1. beta-gallium telluride, Fe at the Ga position (Fe_{Ga}), 1 of 16 replaced: HLE17 density of states within about 0.4 eV of the Fermi level 0.158 states/eV per atom, spin polarisation near the Fermi level -31.36 %, net spin moment of the cell 3.217 μB, largest spin moment on one atom 3.176 μB
2. rhombohedral bismuth(III) selenide, Sc at the Bi position (Sc_{Bi}), Sc doping level: 7.14%: HSE06 calculated widest gap near the Fermi level 1.193 eV, calculated gap between filled and empty levels 1.193 eV; vs expt.: undoped Bi2Se3 (tetradymite, R-3m): band gap 0.27 eV (298 K)
3. orthorhombic Cd4HgSeTe4 (No. 44): PBEsol (remark: doubtful: the gap is so narrow that the bands may be inverted) mean electron effective mass 0.03 m_e
4. Li2Ta2Se3S (P3m1), Cl substituting for Se (site 3 of 3), 1 in 12: PBEsol calculated widest gap near the Fermi level 0.491 eV, calculated gap between filled and empty levels 0.000 eV
5. orthorhombic Zr5TiZn6 (No. 65): SevenNet-0 (machine-learned potential) (remark: doubtful: it relaxed to a cell whose proportions differ from the given one's by over 8%) formation energy -0.2 eV/atom
6. monoclinic ZnHgSeTe (No. 5): PET-OMAD-S (machine-learned potential) formation energy -0.3 eV/atom
7. monoclinic Ti3NbCo8 (No. 8), neutral vacant Ti site (Va_{Ti}) (next to 12 Co, 3 Nb and 1 Ti), 36-atom cell, chemical potentials of the pure elements: r2SCAN+rVV10 formation energy 2.8 eV
8. tetragonal Sr3CaS4 (No. 123), (110) facet, thickness t = 11.8 Å: HSE06 surface energy 0.4 J/m2
9. tetragonal Mg3Sc2Ru (No. 123), Li at the Mg position (Li_{Mg}) (next to 12 Mg), 1 of 27 replaced: SOGGA density of states within about 0.4 eV of the Fermi level 0.472 states/eV per atom
10. orthorhombic SrHOI (No. 62), (010) facet, thickness t = 6.3 Å: PBEsol+D3(BJ) calculated smallest direct gap 3.645 eV
11. cubic Zr3Al2O (No. 213), (001) facet, thickness t = 5.5 Å: LDA (remark: doubtful: it includes the strain energy of another functional's geometry) surface energy 2.1 J/m2
12. hexagonal TiMo3N4 (No. 194), C at the N position (C_{N}) (next to 6 Mo), C doping level: 12.5%: MVS density of states within about 0.4 eV of the Fermi level 0.415 states/eV per atom
13. monoclinic Ba2PtAs2 (No. 12), (010) facet, thickness t = 8.5 Å: vdW-DF3-opt1 density of states within about 0.2 eV of the Fermi level 0.537 states/eV per atom
14. tetragonal PdCu2In (No. 123), neutral antisite Cu on the Pd sublattice (Cu_{Pd}), 32-atom supercell: rev-vdW-DF2 density of states within about 0.4 eV of the Fermi level 0.366 states/eV per atom
15. TiCr2MnO8 (Cm): PET-OMat-S (machine-learned potential) shear modulus (Hill average) 63.21 GPa, Young's modulus (Hill average) 166.2 GPa, highest zone-centre vibration of the computed cell 816.7 cm⁻¹, energy of mixing from Cr3MnO8 and Ti3MnO8 in the Cm structure -1.555 meV/atom, Poisson's ratio (Hill average) 0.315, longitudinal speed of sound in a polycrystal 7.676 km/s
16. MgCd3SSe3 (Cm), (010) surface, 8.5 Å film: r2SCAN calculated band gap 2.4 eV
17. tetragonal Pd4AuCu (No. 123): HSE06 density of states within about 0.2 eV of the Fermi level 0.574 states/eV per atom
18. rhombohedral MgIn2VO6 (No. 146): r2SCAN+D3(BJ)-ATM largest spin moment on one atom 0.890 μB
19. tetragonal SrCrNiP2 (No. 119), (100) facet, thickness t = 15.2 Å: PBEsol (remark: doubtful) density of states within about 0.2 eV of the Fermi level 0.562 states/eV per atom, spin polarisation near the Fermi level -5.12 %, largest spin moment on one atom 2.520 μB
20. C38-type manganese aluminum germanide, Co at the Al position (Co_{Al}), Co doping level: 25%: r2SCAN density of states within about 0.4 eV of the Fermi level 0.427 states/eV per atom, spin polarisation near the Fermi level 3.35 %, net spin moment of the cell 10.96 μB, largest spin moment on one atom 2.557 μB
21. tetragonal LiInSe2 (lithium indium selenide) (No. 141), Te at the Se position (Te_{Se}), 1 of 16 replaced: r2SCAN calculated widest gap near the Fermi level 0.520 eV, calculated gap between filled and empty levels 0.520 eV; vs expt.: undoped LiInSe2 (Pna21): band gap 2.83 eV (300 K, UV-vis-NIR transmission)
22. monoclinic Ga3Al2N3SbAs (No. 8): PET-OMat-S (machine-learned potential) volume 16 Å³/atom
23. orthorhombic Cu2ZnAl2 (No. 59): PBEsol volume 14 Å³/atom
24. Y4Zn3Sn (R-3m): WC density of states within about 0.4 eV of the Fermi level 0.697 states/eV per atom
25. monoclinic WO2 (tungsten dioxide) (No. 14): r2SCAN lattice constant a 4.810 Å, lattice constant b 4.533 Å, lattice constant c 5.730 Å, density 11.91 g/cm³, mean distance to the nearest neighbour 2.033 Å, mean distance from W to its 7 nearest neighbours 2.078 Å; vs expt.: a = 5.575, b = 4.9, c = 5.663 Å (polycrystal, powder X-ray diffraction, on the paper's own axes), density 10.8 g/cm³
26. tetragonal Au3Ag2 (No. 139), (110) facet, thickness t = 8.1 Å: r2SCAN calculated band gap 0.0 eV
27. monoclinic CdSbO2F (No. 11), nanosheet, 1 layer thick: SevenNet-0+D3(BJ) (machine-learned potential) formation energy -1.4 eV/atom
28. tetragonal TaNb2Ge2 (No. 127), (100) facet, thickness t = 10.2 Å: HSEsol work function 4.4 eV
29. orthorhombic LiY (No. 65): WC (remark: doubtful: it includes the strain energy of another functional's geometry) energy of mixing from Li and Y in the P63/mmc structure 161.5 meV/atom
30. Cu3PtZn (C2/c): r2SCAN formation energy -0.2 eV/atom
31. tetragonal Mg3HfZr12 (No. 123): r2SCAN+SOC density of states within about 0.4 eV of the Fermi level 1.052 states/eV per atom
32. orthorhombic Y2SSe2 (No. 71), (010) facet, thickness t = 8.4 Å: LDA (remark: doubtful: it includes the strain energy of another functional's geometry) surface energy 0.6 J/m2